Simulation summary

We ran AM05 on Ba2IrZnN (P4/mmm) (remark: without LO-TO splitting) and found that its highest-frequency Γ mode without LO–TO splitting is 846 cm-1.
When ZrPtSe2Te2 (P3m1, trigonal) (under uniaxial strain of +1.5% in the [11-20] direction, other dimensions fixed) is calculated with rVV10 (remark: without LO-TO splitting), the highest-frequency Γ mode without LO–TO splitting is 219 cm-1.
We ran PBEsol on Sc2CuAgSn2S6 (Cm) (+2% uniaxial strain along [100], other dimensions held) (remark: without LO-TO splitting) and found that its highest-frequency Γ mode without LO–TO splitting is 360 cm-1.
When ordered AgCl0.75Br0.25 (I-42m, tetragonal) is calculated with MACE-MPA-0 (machine-learned potential) (remark: without LO-TO splitting), the highest-frequency Γ mode without LO–TO splitting is 181 cm-1.
When α-HgS (under +0.75% shear between [0001] and [1-100]) is calculated with LDA (remark: without LO-TO splitting), the highest-frequency Γ mode without LO–TO splitting is 307 cm-1. In the lab, unstrained HgS (P3121) shows a highest zone-centre phonon of 342 cm⁻¹ (Raman and infrared spectroscopy).
When TaCuGa2 (P4/mmm, tetragonal) is calculated with r2SCAN (remark: without LO-TO splitting), the highest-frequency Γ mode without LO–TO splitting is 242 cm-1.
We ran PBEsol on ScTiAl4 (F-43m, cubic) (remark: without LO-TO splitting) and found that its highest-frequency Γ mode without LO–TO splitting is 520 cm-1.
We ran r2SCAN on Cu3AlGa2O6 (C2/m, monoclinic) (remark: without LO-TO splitting) and found that its highest-frequency Γ mode without LO–TO splitting is 744 cm-1.
When Ba3Mg2As4 (C2/m, monoclinic) (at p = 1.5 GPa) is calculated with r2SCAN (remark: without LO-TO splitting), the highest-frequency Γ mode without LO–TO splitting is 280 cm-1.
We ran PET-OMAD-S+D3(BJ) (machine-learned potential) on HRhS2 (Pmn21) (-2% biaxial strain in the (010) plane) (remark: without LO-TO splitting) and found that its highest-frequency Γ mode without LO–TO splitting is 2449 cm-1.
We ran PBEsol on Hg2InAlI4 (P1) (remark: without LO-TO splitting) and found that its highest-frequency Γ mode without LO–TO splitting is 335 cm-1.
When TaPd2Zn (P4/mmm, tetragonal) is calculated with HSE06 (remark: without LO-TO splitting), the highest-frequency Γ mode without LO–TO splitting is 201 cm-1.
When TaIr2Cu (I4/mmm, tetragonal) ((001) biaxial strain, ε = -0.8%) is calculated with PBEsol (remark: without LO-TO splitting), the highest-frequency Γ mode without LO–TO splitting is 205 cm-1.
We ran rVV10 on Ag2WS4 (I-42m) (+1% uniaxial strain along [100]) (remark: without LO-TO splitting) and found that its highest-frequency Γ mode without LO–TO splitting is 427 cm-1.
We ran vdW-DF3-opt2 on AgIO3 (R3m, rhombohedral) (remark: without LO-TO splitting) and found that its highest-frequency Γ mode without LO–TO splitting is 679 cm-1.
We ran PBEsol on Y3CuZn2 (P4/mmm) (remark: without LO-TO splitting) and found that its highest-frequency Γ mode without LO–TO splitting is 156 cm-1.
When Hf2CSb (P63/mmc, hexagonal) is calculated with SevenNet-l3i5 (machine-learned potential) (remark: doubtful: it relaxed to a cell whose proportions differ from the given one's by over 8%; without LO-TO splitting), the highest-frequency Γ mode without LO–TO splitting is 487 cm-1.
When ZnIn2SnN4 (I-4) is calculated with N12 (remark: without LO-TO splitting), the highest-frequency Γ mode without LO–TO splitting is 608 cm-1.
We ran rVV10 on TeBr3 (Cm, monoclinic) (remark: without LO-TO splitting) and found that its highest-frequency Γ mode without LO–TO splitting is 207 cm-1.
When CuZn2GaTe4 (I-42m, tetragonal) ((100) biaxial strain, ε = +1.6%) is calculated with PBEsol (remark: without LO-TO splitting), the highest-frequency Γ mode without LO–TO splitting is 197 cm-1.
We ran PET-MAD-S 1.6 (machine-learned potential) on MoNi (Pmma, orthorhombic) (remark: without LO-TO splitting) and found that its highest-frequency Γ mode without LO–TO splitting is 261 cm-1.
When ordered Hf0.75Zr0.25S2 (P-3m1, trigonal) is calculated with LDA (remark: without LO-TO splitting), the highest-frequency Γ mode without LO–TO splitting is 340 cm-1.
When TaNb2C3 (P4/nmm, tetragonal) is calculated with PET-OMat-S (machine-learned potential) (remark: without LO-TO splitting), the highest-frequency Γ mode without LO–TO splitting is 588 cm-1.
When Ba2P (Fm-3m, cubic) is calculated with r2SCAN (remark: without LO-TO splitting), the highest-frequency Γ mode without LO–TO splitting is 184 cm-1.
We ran PET-OMat-S (machine-learned potential) on Cu10InSn (C2/m, monoclinic) (remark: without LO-TO splitting) and found that its highest-frequency Γ mode without LO–TO splitting is 232 cm-1.
When Cu5Ga (Cmmm, orthorhombic) ((001) biaxial strain, ε = +1%) is calculated with r2SCAN (remark: without LO-TO splitting), the highest-frequency Γ mode without LO–TO splitting is 236 cm-1.
We ran r2SCAN on PbPtS3Se (C2/m, monoclinic) (remark: without LO-TO splitting) and found that its highest-frequency Γ mode without LO–TO splitting is 323 cm-1.
When ordered HfGe0.5Si0.5O4 (Cmm2, orthorhombic) is calculated with PBEsol (remark: without LO-TO splitting), the highest-frequency Γ mode without LO–TO splitting is 842 cm-1.
When L12 TaIr3 (Pm-3m, cubic) (at p = 2 GPa) is calculated with HSE06 (remark: without LO-TO splitting), the highest-frequency Γ mode without LO–TO splitting is 191 cm-1.
When WRu4Al3 (I4/mmm, tetragonal) (under uniaxial strain of -2.25% in the [100] direction) is calculated with MACE-MPA-0 (machine-learned potential) (remark: without LO-TO splitting), the highest-frequency Γ mode without LO–TO splitting is 340 cm-1.
We ran PBEsol on RbNaMgO2 (C2/c, monoclinic) (under biaxial strain of +3% in the (001) plane, other dimensions fixed) (remark: without LO-TO splitting) and found that its highest-frequency Γ mode without LO–TO splitting is 515 cm-1.
When CdHg5Te6 (P3m1) (+1.6% uniaxial strain along [0001]) is calculated with r2SCAN (remark: without LO-TO splitting), the highest-frequency Γ mode without LO–TO splitting is 143 cm-1.